Computed values

With optB86b-vdW, we obtain for TaNbF<sub>8</sub> in Cmmm a volume of 13 Å³/atom.
Calculations on InAl<sub>3</sub>P<sub>4</sub> in Pmm2 with HSE06 (remark: without LO-TO splitting) yield a highest zone-center phonon of 447 cm-1.
With r2SCAN, we obtain for ReB2-type RuB<sub>2</sub> a volume of 9 Å³/atom. In the lab, RuB2 (Pmmn) shows a volume of 8.97 Å³/atom (diffraction).
Calculations on M'-type YTaO<sub>4</sub> (-0.5% (010) biaxial strain) with PBEsol yield a lowest optical phonon at the zone centre (negative if imaginary) of 119.6 cm⁻¹, a mean electronic relative permittivity of 4.695 and a long-wavelength refractive index (mean over directions) of 2.167.
With HISS, we obtain for Ca<sub>2</sub>RhCuGa in Imm2 a volume of 21 Å³/atom.
With optB86b-vdW, we obtain for ZnIn2S2TeSe in P1 (remark: doubtful: it includes the strain energy of another functional's geometry) an energy of mixing from ZnIn2S2Se2 and ZnIn2S2Te2 in the P1 structure of 3.120 meV/atom.
With HSE06, we obtain for La<sub>2</sub>GeMoO<sub>8</sub> in I-4 (+2.4% (001) biaxial strain) a calculated smallest direct gap of 4.040 eV.
Calculations on NbCoSi in F-43m (cell parameters taken from VCoSi) with DD-RSH-CAM yield a magnetic moment of 0.0 μB/atom.
Calculations on Ba<sub>3</sub>SiO<sub>5</sub> in I4/mcm with PBEsol yield a formation energy of -3.0 eV/atom.
With PBEsol, we obtain for YTiIr2 in P4/mmm a resistivity at 300 K of 32 μΩ cm.
Calculations on ZnInGaS<sub>4</sub> in I-4 with DD-RSH-CAM yield a calculated band gap of 3.3 eV.
With mBEEF, we obtain for CuInW<sub>2</sub>O<sub>8</sub> in C2/c (remark: doubtful: it includes the strain energy of another functional's geometry) a formation energy of -2.0 eV/atom.
With PBEsol+U, we obtain for LiFeI<sub>4</sub> in I-4 a largest spin moment on one atom of 3.821 μB.
With r²SCAN+D3(BJ), we obtain for Ag<sub>6</sub>As<sub>2</sub>O<sub>6</sub>SeS in R3 a volume of 17 Å³/atom.
With HSE06, we obtain for Pb<sub>2</sub>AlNbO<sub>6</sub> in P4/mmm a calculated smallest direct gap of 1.818 eV and a hole mass (harmonic mean over directions) of 0.460 m_e.
Calculations on Sc<sub>2</sub>InAl<sub>3</sub>N<sub>6</sub> in Pm with r²SCAN+D3(BJ)-ATM yield a formation energy of -1.4 eV/atom.
Calculations on KSnFI2 in P21/m with rVV10 yield a hole mass (harmonic mean over directions) of 0.907 m_e, a shear modulus (Hill average) of 8.23 GPa, a Young's modulus (Hill average) of 21.22 GPa and a Poisson's ratio (Hill average) of 0.289.
With HISS, we obtain for InGaPSb in R3m (cell parameters taken from InGaAsSb) a calculated band gap of 0.0 eV.
With PBEsol, we obtain for ZnGePAs in R3m an elastic constant C33 of 132.6 GPa, an elastic constant C44 of 31.88 GPa, a Poisson's ratio (Hill average) of 0.277, a longitudinal speed of sound in a polycrystal of 4.997 km/s, a transverse speed of sound in a polycrystal of 2.774 km/s and an elastic Debye temperature of 332.8 K.
Calculations on Al<sub>4</sub>GaN<sub>5</sub> in Immm with SevenNet-0 (machine-learned potential) yield a volume of 9 Å³/atom.
Calculations on Ga<sub>3</sub>Al<sub>3</sub>P<sub>4</sub>Bi<sub>2</sub> in Pmm2 with DD-RSH-CAM yield a calculated band gap of 0.8 eV.
With PBEsol, we obtain for BaGeS<sub>2</sub> in Pm a volume of 25 Å³/atom.
With HSE06, we obtain for Ru3NiSi2 in P-4m2 a bulk modulus of 227 GPa.
Calculations on TaZrTi2N4 in Pmm2 with mBEEF (remark: doubtful: it includes the strain energy of another functional's geometry) yield a formation energy of -1.5 eV/atom.